DFT results

## Gd2Si2O7 [Pnma, orthorhombic]
r2SCAN results
volume: 13.2 Å³/atom
experimental value: Gd2Si2O7 (P-1): volume 12.29 Å³/atom (diffraction)

## YSc3O6(111) surface [Ia-3, cubic]
r2SCAN results
surface energy: 1.07 J/m2

## Th3PN3 [R3m, rhombohedral]
r2SCAN results
shear modulus: 58 GPa
Young's modulus: 152 GPa

## PdTl2 [I4/mcm, tetragonal]
r2SCAN results
energy of formation: -0.17 eV/atom

## YCoGe [Pnma]
r2SCAN results
shear modulus: 66 GPa
Young's modulus: 161 GPa

## MnNiP [Pnma, orthorhombic]
r2SCAN results
mean ε2 of the transitions between bands from 800 to 2500 nm: 26.7
mean absorption of a small sphere in water from 700 to 1350 nm: 5.7 μm² per μm³
mean absorption of a small sphere in water from 400 to 700 nm: 15.0 μm² per μm³

## Cs4BaI5 [I4/m, tetragonal]
r2SCAN, from the Fermi surface results
mean plasma frequency: 1.73 eV

## SrGeO3 [P-1, triclinic]
r2SCAN results
volume: 15.2 Å³/atom
experimental value: SrGeO3 (C2/c): volume 15.91 Å³/atom (293 K, diffraction)

## Sr2Co(BO3)2 [C2/m, monoclinic]
a learned potential, harmonic, on a structure that the potential relaxed and DFT didn't results
lowest optical phonon at Γ (negative if imaginary) by a learned potential: 114 cm⁻¹
highest phonon at Γ without the LO shift by a learned potential: 1273 cm⁻¹
lowest phonon among the waves that double the cell (negative if imaginary) by a learned potential: 69 cm⁻¹
most imaginary phonon (negative, or 0 if there is none) by a learned potential: 0 cm⁻¹
top of the phonon spectrum by a learned potential: 1386 cm⁻¹
mean phonon frequency by a learned potential: 467 cm⁻¹

## Ba4LaO5 [I4, tetragonal]
r2SCAN+rVV10 results
width of the clear window above the lowest plasmon: 2.58 eV
width of the hyperbolic range of photon energy: 0.00 eV
chroma C*: 18
lightness L*: 24
redness a*: -9
yellowness b*: -15

## LuTiB4 [P6/mmm, hexagonal]
r2SCAN results
volume: 9.7 Å³/atom

## BaSnSi3O9 [P-6c2]
r2SCAN results
bulk modulus: 119 GPa

## ordered Mg0.5Zn0.5S [I-42d, tetragonal]
G0W0@r2SCAN results
complexity factor of the holes by G0W0: 1.8
hole mass by G0W0, in the lightest direction: 1.17 mₑ
hole mass by G0W0, in the heaviest direction: 1.22 mₑ
assured complexity factor of the holes by G0W0: 1.8
assured density-of-states mass of the holes by G0W0: 1.78 mₑ

## La2YIr [Pnma]
r2SCAN results
volume: 30.4 Å³/atom

## AgCd2AlS4 [I-42m]
r2SCAN results
density: 4.36 g/cm³
energy above competing phases: 0 meV/atom
cohesive energy: 3.41 eV/atom

## CaIrF6 [R-3, rhombohedral]
r2SCAN results
remark: the magnetic order is undecided
net moment: 0.12 μB/atom